[DFT-HSE06] triclinic CuWO4 (P-1, no. 2) (remark: not the ground state; without LO-TO splitting): highest zone-center phonon = 938 cm-1 [observed: highest zone-centre phonon = 906 cm⁻¹ (single crystal, Raman scattering)]
[DFT-HSE06] BeZnSn2As4 (I-42m): electron effective mass = 0.13 m_e
[SevenNet-0 (machine-learned potential)] LaAg2GeSi (I4mm, no. 107), +1.2% (001) biaxial strain: volume = 20.8 Å³/atom
[vdW-DF2] CuAuMnGeSe4 (I-4, no. 82): volume = 26.8 Å³/atom
[DFT-r2SCAN] MgZr4Ag (P4/mmm, no. 123), in the MgZr4Cu lattice: mean distance to the nearest neighbour = 3.048 Å, mean distance from the Ag site to its 12 nearest neighbours = 3.039 Å
[DFT-r2SCAN] Sr2ScRuO6 (Fm-3m, no. 225), in the Ba2ScRuO6 lattice (remark: without LO-TO splitting): highest zone-center phonon = 763 cm-1
[DFT-PBEsol] Al2BAs3 (P3m1, no. 156), +2% (0001) biaxial strain: energy relative to the unstrained cell = 7.895 meV/atom, mean in-plane stress, positive in tension = 3.129 GPa
[B3PW91] ScAg3As2O8 (C2/m, no. 12), uniaxial [010] strain of +2%: calculated band gap = 2.92 eV
[DFT-HSE06] MnRhTe (F-43m): lowest optical phonon at the zone centre (negative if imaginary) = 166.1 cm⁻¹
[DFT-r2SCAN] ordered BaSn0.5Ge0.5 (Amm2, no. 38), +1.5% (001) biaxial strain: longest distance from Ge to its first shell of neighbours = 2.846 Å, strain normal to the (001) plane = -0.998 %
[HSEsol] LiLa2RuO6 (C2/m, no. 12) (remark: not the ground state): lowest optical phonon at the zone centre (negative if imaginary) = 86.85 cm⁻¹
[optB88-vdW] Cd2Ge2BiAs3 (C2) (remark: doubtful: it includes the strain energy of another functional's geometry): formation energy = 0.02 eV/atom
[DFT-PBEsol] Ti2TaCN2 (Imm2, no. 44): resistivity at 300 K = 15.9 μΩ cm
[DFT-PBEsol] zinc-blende ZnS (F-43m), -0.8% biaxial strain in the (110) plane (remark: without LO-TO splitting): highest zone-center phonon = 285 cm-1 [observed: unstrained ZnS (F-43m): highest zone-centre phonon = 277.5 cm⁻¹ (16 K, Raman scattering)]
[PET-OMat-S+D3(BJ) (machine-learned potential)] ordered BaI0.5Br1.5 (P-4m2, no. 115): transverse speed of sound in a polycrystal = 1.311 km/s, elastic Debye temperature = 128.1 K
[SevenNet-0 (machine-learned potential)] Mg6TiO8 (Fm-3m, no. 225), uniaxial [001] strain of +0.75%: lowest optical phonon at the zone centre (negative if imaginary) = 156.2 cm⁻¹
[DFT-HSE06] Cd3SnSe4 (I-42m, no. 121), uniaxial [100] strain of -2% (remark: without LO-TO splitting): highest zone-center phonon = 171 cm-1
[SevenNet-l3i5 (machine-learned potential)] ordered MgS0.8Se0.2 (R3m, no. 160): formation energy = -1.38 eV/atom
[DFT-PBEsol] La2Cu2GeSn (P-6m2, no. 187): elastic constant C33 = 89.74 GPa, elastic constant C44 = 48.55 GPa, Drude plasma energy (mean over directions) = 2.283 eV, Drude plasma energy (in the basal plane) = 2.661 eV, Drude plasma energy (along c) = 1.213 eV, resistivity times mean free path, ρλ (mean over directions) = 44.10 10⁻¹⁶ Ω m²
[rMS-RPBEl] hexagonal HfB2: density of states within about 0.2 eV of the Fermi level = 0.097 states/eV per atom
[DFT-r2SCAN] Au2Ni3Sn2 (R-3m, no. 166): lattice constant a = 4.320 Å, lattice constant c = 20.40 Å, density = 12.20 g/cm³, mean distance to the nearest neighbour = 2.585 Å
[PET-OMat-S (machine-learned potential)] Cd2Hg2ZnSe5 (R3m, no. 160), -1.2% (10-10) biaxial strain: volume = 28.6 Å³/atom
[DFT-HSE06] RbSnGaF6 (P1, no. 1), in the RbSnAlF6 lattice: calculated band gap = 5.70 eV
[PET-OMAD-S (machine-learned potential)] YTi3B8 (P6/mmm, no. 191): formation energy = -0.93 eV/atom
[DFT-HSE06] RuCoPbO6 (P312, no. 149), under 2 GPa: largest spin moment on one atom = 1.771 μB
[MACE-MPA-0 (machine-learned potential)] InGaPBi (Cc, no. 9) (remark: without LO-TO splitting): highest zone-center phonon = 299 cm-1
[rSCAN] CsYTe2 (P-3m1, no. 164): volume = 40.1 Å³/atom
[DFT-r2SCAN] LiNaAg2I4 (I-42m, no. 121): formation energy = -0.97 eV/atom
[DFT-HSE06] TiTaC (R3m, no. 160) (remark: without LO-TO splitting): highest zone-center phonon = 700 cm-1
[evGW0@PBEsol] Pb2CdSTe2 (P-3m1): calculated smallest direct gap = 1.142 eV
[r²SCANh] Sr2Sc3InO8 (Cm, no. 8): calculated band gap = 4.48 eV
[DFT-r2SCAN] half-Heusler TiIrAs (F-43m), -0.5% biaxial strain in the (001) plane: density = 10.20 g/cm³, mean distance to the nearest neighbour = 2.554 Å, shortest distance from As to its first shell of neighbours = 2.554 Å, longest distance from As to its first shell of neighbours = 2.554 Å, strain normal to the (001) plane = 0.598 %